| formula | symmetry | theory | average volume per atom [Å³ per atom] | measured |
|---|---|---|---|---|
| Ta2Co2In | P4/mbm | r2SCAN | 15.3 | - |
| Ba3 Sn11 | Immm | r2SCAN | 32.1 | - |
| Ca1 Ge1 Hf1 O5 | C2/c | r2SCAN | 13.3 | - |
| Cl1 F6 Hg1 P1 | C2 | r2SCAN+rVV10 | 14.4 | - |
| Co3 Si2 Zr1 | P6/mmm | r2SCAN | 12.6 | - |
| Al2 Pt3 Sc3 | P6_3/mcm | r2SCAN | 17.8 | - |
| C40H24S2 | P-1 | r2SCAN+rVV10 | 10.0 | volume = 10.57 Å³/atom (200 K, diffraction) |
| Fe3 Ti1 | Cmcm | r2SCAN | 12.5 | - |
| Br6 Se8 Ta3 | P-1 | r2SCAN+rVV10 | 28.1 | - |
| Ni1 Sb2 Zr6 | P-62m | r2SCAN | 21.4 | - |
| Co3 Fe1 Se4 | Cm | r2SCAN | 21.0 | - |
| ScZrCS | P63mc | r2SCAN | 15.4 | - |
| LiSr3FeO6 | R-3c | r2SCAN+U | 12.9 | - |
| Ga4 Ge2 Rh1 Sr1 | P4/mmm | r2SCAN | 19.3 | - |
| Cs2 Cu1 P1 S4 | Fddd | r2SCAN+rVV10 | 28.5 | - |
| As1 Ba8 Cl4 P3 | R-3m | r2SCAN+rVV10 | 35.1 | - |